Simulation summary

At the DFT (r2SCAN) level, ilmenite magnesium metastannate shows an energy of formation of -2.3 eV per atom.
According to PET-OMAD-S (machine-learned potential), Ti3TaAl4 [C2/m, no. 12] has a bulk modulus of 116 GPa.
At the PET-MAD-S 1.6 (machine-learned potential) level, Cu2AlGaI8 [C2] shows an energy of formation of -0.7 eV per atom.
According to HISS, Al5P3BiSb [R3m, no. 160] has a calculated smallest direct gap of 0.896 eV.
At the r²SCAN+D3(BJ) level, MgCuO2 [Cmme, no. 67] shows a volume of 9 Å³ per atom.
According to DFT-PBEsol, K2TlAsI6 [R3] has an elastic constant C13 of 12.09 GPa, an elastic constant C33 of 13.07 GPa, an elastic constant C44 of 8.55 GPa, a Poisson's ratio (Hill average) of 0.349, a longitudinal speed of sound in a polycrystal of 2.144 km/s and a transverse speed of sound in a polycrystal of 1.032 km/s.
At the HISS level, KAuO [I4/mmm, no. 139] shows a calculated smallest direct gap of 3.490 eV, a hole mass (harmonic mean over directions) of 1.942 m_e, a shear modulus (Hill average) of 15.60 GPa, a Young's modulus (Hill average) of 40.65 GPa, an elastic constant C11 of 66.47 GPa and an elastic constant C12 of 28.07 GPa.
At the hybrid DFT (HSE06) level, HgCd5S3Se3 [P3m1] shows a lowest optical phonon at the zone centre (negative if imaginary) of 21.17 cm⁻¹.
At the PET-MAD-S 1.6+D3(BJ) (machine-learned potential) level, As2S2Se [R-3m, no. 166] shows a bulk modulus of 39 GPa.
According to TPSSh, Hg2Cd3S4Se [R3m, no. 160] has a calculated smallest direct gap of 0.629 eV.
At the vdW-DF-cx level, Co5Ir [C2/m, no. 12] shows a net moment of 1.3 μB per atom.
According to SCAN+rVV10, TiWN2 [Pmm2] has an energy of formation of -1.2 eV per atom.
At the DFT (LDA) level, AlB2-type niobium diboride [P6/mmm, no. 191] shows a density of states within about 0.2 eV of the Fermi level of 0.324 states/eV per atom and a mean Fermi velocity of 8.486 10⁵ m/s.
According to hybrid DFT (HSE06), Ag2AlBO4 [I-4] has a calculated band gap of 2.5 eV.
At the HSE12s level, In2PSb [C2/m, no. 12] shows a density of states within about 0.2 eV of the Fermi level of 0.397 states/eV per atom and a mean Fermi velocity of 8.679 10⁵ m/s.
At the DFT-PBEsol level, hexagonal lanthana [P-3m1, no. 164] ([1-100] axis strained by +1.5%, remaining dimensions unchanged) (remark: without LO-TO splitting) shows a top optical phonon of 433 cm⁻¹. When unstrained La2O3 (P-3m1) is measured, the highest zone-centre phonon is 408 cm⁻¹ (single crystal, Raman spectroscopy).
According to DFT (r2SCAN), ScPdIn2 [P4/mmm, no. 123] has a mean Fermi velocity of 4.180 10⁵ m/s, a Drude plasma energy (mean over directions) of 4.873 eV, a Drude plasma energy (in the basal plane) of 4.696 eV, a Drude plasma energy (along c) of 5.208 eV, a resistivity times mean free path, ρλ (mean over directions) of 11.61 10⁻¹⁶ Ω m² and a resistivity times mean free path, ρλ (in the basal plane) of 11.14 10⁻¹⁶ Ω m².
According to hybrid DFT (HSE06), BaCa2Ag [P4/mmm, no. 123] has a calculated band gap of 0.0 eV.
At the DFT-PBEsol level, BaCu2GeS4 [P3121] (+1.6% biaxial strain in the (0001) plane) (remark: doubtful) shows a static permittivity of 12.
At the DFT (LDA) level, ZnSc2O [R3m, no. 160] (remark: doubtful: it includes the strain energy of another functional's geometry) shows an energy of formation of -1.7 eV per atom.
At the DD-r²SCANH level, CsSnH [Ama2, no. 40] (applied [010]–[100] shear of +0.75%) shows a calculated band gap of 1.4 eV.
According to DFT-PBEsol, Ca4BiS2I [I4/mmm, no. 139] has an elastic Debye temperature of 278.1 K.
At the hybrid DFT (HSE06) level, In2Ge2ScGaS6 [C2, no. 5] (remark: without LO-TO splitting) shows a top optical phonon of 309 cm⁻¹.
According to DFT (LDA), NiPt [R-3m, no. 166] (keeping the RuPt lattice) has a net moment of 0.5 μB per atom. In experiments on unstrained NiPt (disordered, Fm-3m), the saturation moment per atom is 0.25 μB (disordered, vibrating sample magnetometer).
According to hybrid DFT (HSE06), TaVGe [Imma, no. 74] has a volume of 15 Å³ per atom.
At the DFT (r2SCAN) level, Ta2Ru3Al [P4/mmm, no. 123] shows a volume of 15 Å³ per atom.
According to hybrid DFT (HSE06), cristobalite-type germania [P4_12_12, no. 92] (biaxially strained by +3% in the (110) plane, cell otherwise fixed) has a calculated band gap of 5.4 eV. As measured, unstrained GeO2 (rutile, P42/mnm) has a band gap of 4.68 eV.
At the PET-OMat-S (machine-learned potential) level, InGa3P4 [P3m1, no. 156] (-2.4% equibiaxial strain in (10-10)) shows a volume of 22 Å³ per atom.
According to AM05, Cu2SiSe3 [Cc, no. 9] has an energy of formation of -0.2 eV per atom.
According to DFT-PBEsol, molybdenum(VI) oxide [P6_3, no. 173] (remark: without LO-TO splitting) has a top optical phonon of 967 cm⁻¹. When MoO3 (Pnma) is measured, the highest zone-centre phonon is 996 cm⁻¹ (298 K, b_u Mo-O stretch, infrared).
According to hybrid DFT (HSE06), Zr2Al [I4/mcm, no. 140] (keeping the Zr2Si lattice) has a calculated band gap of 0.0 eV. Measurements on unstrained Zr2Al (phase not stated) find a band gap of 0 eV (metallic, no gap).
According to rVV10+SOC, iron monoboride [Cmcm, no. 63] (applied [100]–[001] shear of +6.75%) has a density of states within about 0.2 eV of the Fermi level of 0.747 states/eV per atom, a largest spin moment on one atom of 1.493 μB and a largest orbital moment on one atom, in size of 0.026 μB. Experiment gives unstrained FeB (Pnma) an ordered moment of 1.1 μB (for Fe, 4 K, magnetisation).